Computed values

At the PBE+SOC level, delta-WN (space group P-6m2) shows a near-Fermi-level density of states (DOS, window half-width ≈ 0.2 eV) of 0.528 states/eV per atom and an average Fermi velocity of 6.581 10⁵ m/s. At the PBEsol+D3 level, trigonal InGaSe2 (space group P-3m1) shows a ΔHf of -0.51 eV/atom. At the DFT (PBE) level, a 2D slab of MoS2 (molybdenum disulfide) shows a computed band gap of 1.65 eV. According to DFT (PBE), tetragonal NiPt6Ge (space group P4/mmm) has a near-Fermi-level density of states (DOS, window half-width ≈ 0.4 eV) of 1.157 states/eV per atom. According to DFT (r2SCAN), trigonal HgZn3S4 (space group P3m1) has a direction-averaged hole mass mh (harmonic mean) of 0.472 m_0. According to DFT (PBEsol), antifluorite lithium selenide (+0.5% isotropic strain within the (110) plane) has a mean atomic volume of 17.7 Å³ per atom. In the lab, unstrained Li2Se (Fm-3m) shows a volume of 18.05 Å³/atom (diffraction). At the DFT (PBEsol) level, monoclinic Co2GeSi (space group P21) (-1.6% isotropic strain within the (100) plane) shows a computed band gap of 0.00 eV. According to DFT (r2SCAN), a 2D slab of H4MgCdO4 (ε_biax = +1% in plane) has a CBM depth below vacuum of 1.25 eV. According to revPBE, tetragonal Ag6InSn (space group P4/mmm) (remark: doubtful) has a near-Fermi-level density of states (DOS, window half-width ≈ 0.2 eV) of 0.345 states/eV per atom. According to DFT (PBEsol), a sheet of YVS6 (+1.2% biaxial strain in its plane) (remark: doubtful) has a work function φ of 5.82 eV. At the DFT (PBE) level, tetragonal Ta3W2C5 (space group I4/mmm) shows a length of lattice vector a of 3.137 Å, a cell length c of 22.24 Å, a crystal density of 14.73 g/cm3, an avg. NN distance rNN of 2.208 Å, a shortest Ta nearest-neighbour distance of 2.195 Å and a maximum first-shell Ta–neighbour separation r_max of 2.262 Å. At the DFT (PBEsol) level, tetragonal ErNbO4 (erbium niobate) (space group I-4m2) (+2% isotropic strain within the (001) plane) shows a mean atomic volume of 14.6 Å³ per atom.